DFT results

With r²SCAN, we obtain for FeB-type hafnium monosilicide (at 2.5 GPa) a unit-cell edge length a of 6.827 Å, a unit-cell parameter b of 3.754 Å, a c of 5.202 Å, a density of 10.29 g/cm3, a mean nearest-neighbour (NN) spacing of 2.564 Å and a shortest bond length from Si to its first coordination sphere of 2.440 Å. In the lab, HfSi (Pnma) shows a = 6.889, b = 3.772, c = 5.223 Å (diffraction, on the paper's own axes). In the lab, HfSi (Pnma) at ambient pressure shows a density of 10.28 g/cm³ (X-ray).

With PBEsol, we obtain for In3Ga3Sb2P4 in Cm (+0.8% biaxial strain in the (001) plane) a computed band gap of 0.00 eV.

Calculations on cubic ZnPd2In intermetallic in Fm-3m with HISS yield a lowest optical-branch frequency at the BZ center (negative for an imaginary mode) of 116.5 1/cm.

With HISS, we obtain for Ti2Ni2InBi in I-42d an elastic stiffness constant C33 of 226.1 GPa, an elastic stiffness constant C44 of 64.98 GPa, a largest normal-mode wavenumber at the simulation cell's Brillouin-zone center of 261.7 1/cm, a Poisson's ratio (Voigt–Reuss–Hill average) of 0.287, a v_L (polycrystal) of 5.144 km s⁻¹ and a S-wave velocity of the polycrystalline material of 2.811 km s⁻¹.

Calculations on tetragonal Sc2CuIn intermetallic in P4/mmm (at 1 GPa) with PET-OMAD-S (machine-learned potential) (remark: without LO-TO splitting) yield a highest Γ-point phonon frequency of 232 1/cm.

Calculations on CaOsO4 in I41/a with HSE06 yield a computed band gap of 1.91 eV.

With PET-OMAD-S (machine-learned potential), we obtain for MgBe2Zn2S5 in R3m (remark: without LO-TO splitting) a highest Γ-point phonon frequency of 606 1/cm.

Calculations on Lu2N in R-3m with mBEEF yield a ΔH_f of -1.17 eV atom⁻¹.